pavonite (AgBi₃S₅); AM05; theoretical E_g: 0.49 eV [experiment: band gap = 0.6 eV (polycrystal, 295 K, diffuse reflectance absorption edge)]
CsNbN₂ (space group Fd-3m); HSE06 hybrid DFT; atomic volume: 21.7 Å3/atom